{"compound": "ordered W0.25Mo0.75O3", "system": "2D sheet, ε_biax = -1% in plane", "method": "LDA", "remark": "doubtful", "electron affinity [eV]": 7.49}
{"compound": "VSnS4", "space_group": "C2/m, monoclinic", "system": "+2.4% strain along the [001] axis, no transverse cell relaxation", "method": "PBE+D3(BJ)", "mean distance to the nearest neighbour [Å]": 2.417, "shortest distance from V to its first shell of neighbours [Å]": 2.378, "longest distance from V to its first shell of neighbours [Å]": 2.401}
{"compound": "As2PI", "space_group": "P3m1, trigonal", "method": "LDA", "remark": "doubtful: it includes the strain energy of another functional's geometry", "formation energy [eV/atom]": -0.04}
{"compound": "MnFeCo3Ni3", "space_group": "P-4m2, tetragonal", "system": "biaxial ε∥ = +2.4%, (001) plane", "method": "GGA-PBEsol", "density of states within about 0.2 eV of the Fermi level [states/eV per atom]": 1.098, "spin polarisation near the Fermi level [%]": -5.70, "largest spin moment on one atom [μB]": 2.857, "energy relative to the unstrained cell [meV/atom]": 7.785, "mean in-plane stress, positive in tension [GPa]": 4.768}
{"compound": "ZnSe", "method": "LDA (VWN)", "theoretical band gap [eV]": 1.11, "experiment": "band gap 2.7 eV (bulk)"}
{"compound": "YAlO3", "space_group": "I4/mcm, tetragonal", "method": "HSE06@PBE", "theoretical smallest direct gap [eV]": 5.570}
{"compound": "Bi2Sb4Se2Te7", "space_group": "Cm, monoclinic", "system": "biaxial ε∥ = -1.5%, (100) plane", "method": "PBE+D3(BJ)", "energy relative to the unstrained cell [meV/atom]": 3.692, "mean in-plane stress, positive in tension [GPa]": -1.306}
{"compound": "Nb2CSi", "space_group": "Pmmn, orthorhombic", "system": "pressurized to 4 GPa", "method": "GGA-PBE", "density of states within about 0.2 eV of the Fermi level [states/eV per atom]": 0.581}
{"compound": "CaNb2O6", "space_group": "Pbcn, orthorhombic", "system": "biaxial ε∥ = -0.75%, (001) plane", "method": "PBE0@PBE", "theoretical smallest direct gap [eV]": 6.401}
{"compound": "B1 LaS", "method": "PW91", "volume [Å³/atom]": 25.8, "experiment": "volume 25.08 Å³/atom (diffraction)"}
{"compound": "In2ScAlN4", "space_group": "Cm", "system": "+2% uniaxial strain along [100]", "method": "GGA-PBE", "energy relative to the unstrained cell [meV/atom]": 2.835, "uniaxial stress, positive in tension [GPa]": 3.229}
{"compound": "body-centered cubic Na", "method": "GGA-PBEsol", "bulk modulus [GPa]": 8, "experiment": "bulk modulus 6.6 GPa (isothermal)"}
{"compound": "Au7Zn", "space_group": "P2/m, monoclinic", "system": "+0.75% strain applied along the [010] axis", "method": "GGA-PBEsol", "density of states within about 0.2 eV of the Fermi level [states/eV per atom]": 0.292, "energy relative to the unstrained cell [meV/atom]": 0.316, "uniaxial stress, positive in tension [GPa]": 0.696}
{"compound": "ZrSi", "space_group": "P63/mmc", "system": "-1.6% biaxial strain in the (0001) plane", "method": "GGA-PBE", "remark": "doubtful: the k-mesh, or the interpolation on it, may be too coarse", "density of states within about 0.2 eV of the Fermi level [states/eV per atom]": 0.399, "mean Fermi velocity [10⁵ m/s]": 3.869}
{"compound": "YLuV2O8", "space_group": "I-4m2", "method": "GGA-PBE", "volume [Å³/atom]": 13.2}
{"compound": "GeBiSbTe4", "system": "2D sheet, ε_biax = +2% in plane", "method": "GGA-PBE", "energy relative to the unstrained cell [meV/atom]": 5.435, "mean in-plane stress, positive in tension [N/m]": 1.875}
{"compound": "Na2SnWO6", "space_group": "R-3, rhombohedral", "method": "GGA-PBE", "remark": "doubtful: it includes the strain energy of another functional's geometry", "formation energy [eV/atom]": -1.89}
{"compound": "ScRuAl2O6", "space_group": "R3, rhombohedral", "method": "GGA-PBE", "magnetic moment [μB/atom]": 0.10}
{"compound": "PbSn2C3", "space_group": "P3m1, trigonal", "system": "-3% strain applied along the [0001] axis", "method": "GGA-PBEsol", "energy relative to the unstrained cell [meV/atom]": 12.28, "uniaxial stress, positive in tension [GPa]": -7.649}
{"compound": "SnSrTi2O6", "space_group": "Fm-3m, cubic", "method": "GGA-PBE", "electron effective mass [m_e]": 0.58}
{"compound": "LaScGa2O6", "space_group": "P4/mmm, tetragonal", "method": "GGA-PBE", "electron effective mass [m_e]": 0.92}
{"compound": "epsilon-TiH2", "system": "biaxial ε∥ = -1%, (110) plane", "method": "GGA-PBEsol", "volume [Å³/atom]": 6.9, "experiment": "unstrained TiH2 (I4/mmm): volume 7.25 Å³/atom (diffraction)"}
{"compound": "rhombohedral Al4C3", "system": "biaxial ε∥ = -1.5%, (0001) plane", "method": "GGA-PBE", "lattice constant a [Å]": 3.304, "lattice constant c [Å]": 25.23, "density [g/cm³]": 3.007, "mean distance to the nearest neighbour [Å]": 1.963, "shortest distance from C to its first shell of neighbours [Å]": 1.928, "longest distance from C to its first shell of neighbours [Å]": 2.201, "experiment": "unstrained Al4C3 (9R, R-3m): a = 3.33, c = 24.89 Å (X-ray diffraction); unstrained Al4C3 (hexagonal, R-3m): density 2.95 g/cm³ (298 K)"}
{"compound": "WTeO6", "space_group": "P4/mmm, tetragonal", "method": "HSE06@PBE", "theoretical band gap [eV]": 2.15}